A neutral H interstitial in TaSSe (space group P6₃mc, No. 186) (24-atom cell, from the pure elements) was studied in SevenNet-0 (machine-learned potential) (remark: doubtful: it includes the strain energy of another functional's geometry), where its defect formation energy equals 1.0 eV.
Experiment gives GaAs (F-43m) an electron affinity of 4.07 eV (300 K). Within DFT (PBE), the (101̄0) surface of wurtzite GaAs (space group P6₃mc, No. 186) (7.0 Å film) is found to have an electron affinity of 3.9 eV.
Within DFT (PBE), neutral Zn on the Mg site in Mg₂AgZn (space group Fm3̄m, No. 225) (32-atom cell) is found to have a density of states within about 0.4 eV of the Fermi level of 0.282 states/eV per atom.
Within DFT (PBEsol), N-site C (next to 3 Ge) in Ge₃Si₃N₈ (space group R3, No. 146) (1 in 16) is found to have a lattice constant a of 9.451 Å, a lattice constant c of 5.721 Å, a mean distance from the doped site to its 3 nearest neighbours of 1.863 Å and a change in volume per atom of 1.064 %.
Within DFT (PBEsol), the (001) surface of PdNiSi₂ (space group P2₁/m, No. 11) (17.5 Å film) is found to have a work function of 4.6 eV.
Within DFT-LDA, the (0001) surface of WMo₂ (space group P3̄m1, No. 164) (13.6 Å film) (remark: doubtful: it includes the strain energy of another functional's geometry) is found to have a surface energy of 3.5 J/m².
Mg₄Si₃GeN₈ (space group P1, No. 1) was studied in DFT (PBE), where its mean distance from Si to its 4 nearest neighbours equals 1.771 Å.
The (112̄0) surface of GaAlNAs (space group P3m1, No. 156) (3.6 Å film) was studied in DFT (PBE), where its ionization potential equals 5.5 eV.
Neutral vanadium on the Mg site in MgVPBr (space group P4/mmm, No. 123) (32-atom cell) was studied in DFT (PBE), where its net spin moment of the cell equals 1.7 μB and its largest spin moment on one atom equals 2.602 μB.
When bulk ZrO2 (tetragonal, P42/nmc) is measured, the band gap is 5.8 eV. Within HSE06@PBE, the (100) surface of ZrO2 (space group P42/nmc) (3.6 Å film) is found to have a theoretical band gap of 5.4 eV.
Within HSE06@PBE, the (112̄0) surface of Mg₃STe₂ (space group P3m1, No. 156) (4.4 Å film) is found to have a theoretical band gap of 3.4 eV.
Within DFT (PBEsol), a neutral Pb vacancy in antiperovskite Sr3PbO (space group Pm-3m) (40-atom cell) (remark: doubtful: the moment doesn't fit the electron count, so bands are partly filled on this k-mesh) is found to have a net spin moment of the cell of 1.498 μB and a largest spin moment on one atom of 0.016 μB.
Mo3Al8 (space group C2/m) was studied in r2SCAN meta-GGA, where its lattice constant a equals 9.174 Å, its lattice constant b equals 3.633 Å and its lattice constant c equals 10.03 Å.
Measurements on InSe (R3m) find an optical gap of 2.84 eV (nanostructure, 1 layer, 300 K, Photoluminescence). Within HSE06@PBE, a two-dimensional (2D) nanosheet of gamma-InSe (1 layer) is found to have a theoretical band gap of 2.3 eV.
Se₂S₇ (space group P1, No. 1) was studied in HSE06@PBE, where its theoretical widest gap near the Fermi level equals 2.303 eV and its theoretical gap between filled and empty levels equals 2.303 eV.
Cs3KAg4O4 (space group Imm2) was studied in DFT (PBEsol), where its density equals 5.105 g/cm³, its mean distance to the nearest neighbour equals 2.310 Å, its lattice constant a equals 6.058 Å, its lattice constant b equals 9.896 Å, its lattice constant c equals 10.13 Å and its mean distance from Cs to its 4 nearest neighbours equals 2.980 Å.
Within DFT (PBE), the (010) surface of In₃Sn (space group Cm, No. 8) (5.5 Å film) (remark: doubtful: it includes the strain energy of another functional's geometry) is found to have a surface energy of 0.3 J/m².
Measurements on SiO2 (amorphous) find an ionisation energy of 9.4 eV. The (001) surface of α-cristobalite SiO2 (space group P41212) (5.3 Å film) was studied in DFT (PBE), where its ionization potential equals 8.0 eV.
The (110) surface of B2 CoAl (10.1 Å film) was studied in DFT (PBE), where its work function equals 4.9 eV.
A two-dimensional (2D) nanosheet of GeSb₂Se₄ was studied in optB88-vdW (remark: doubtful), where its electron affinity equals 4.8 eV.
Within PBEsol+D3, the (100) surface of LaAlO₃ (space group I4/mcm, No. 140) (10.8 Å film) is found to have an electron affinity of 2.5 eV.
Within DFT (PBEsol), a neutral Ga vacancy defect in GaAl₄Sb₅ (space group R3m, No. 160) (40-atom cell) (remark: doubtful) is found to have a net spin moment of the cell of 0.237 μB and a largest spin moment on one atom of 0.035 μB.
HfWO₅ (space group Pmma, No. 51) was studied in DFT (PBEsol), where its lattice constant a equals 7.365 Å, its lattice constant b equals 3.822 Å and its lattice constant c equals 6.212 Å.
Within PBE0@PBE, CdSnGe₂O₇ (space group C2, No. 5) is found to have a theoretical band gap of 4.4 eV.
Measurements on LiBr (Fm-3m) find a band gap of 7.95 eV (NaCl structure). NaCl-type LiBr was studied in DFT (PBE), where its theoretical smallest direct gap equals 4.915 eV.
Within HSE06 hybrid DFT, the (112̄0) surface of GaAlAsSb (space group P3m1, No. 156) (4.2 Å film) is found to have a theoretical smallest direct gap of 2.285 eV.
The (101̄0) surface of NiPt (space group R3̄m, No. 166) (6.3 Å film) was studied in DFT (PBE), where its work function equals 5.3 eV.
Within PBE+D3(BJ), a two-dimensional (2D) nanosheet of Al₂TeSe (space group R3m, No. 160) (1 layer) is found to have a cleavage energy of 0.3 J/m².
Within DFT (PBEsol), the (100) surface of LiCuBr2 (space group Pmn21) (8.0 Å film) is found to have an electron affinity of 3.1 eV.
Within revPBE, InGaAlAs₃ (space group P3m1, No. 156) is found to have a volume of 27 Å³ per atom.
Within DFT (PBEsol), the (112̄0) surface of In₂Ga₃P₅ (space group R3m, No. 160) (7.9 Å film) is found to have an ionization potential of 5.3 eV.
α-Hf was studied in DFT (PBE), where its density of states within about 0.2 eV of the Fermi level equals 0.793 states/eV per atom and its mean Fermi velocity equals 3.994 10⁵ m/s.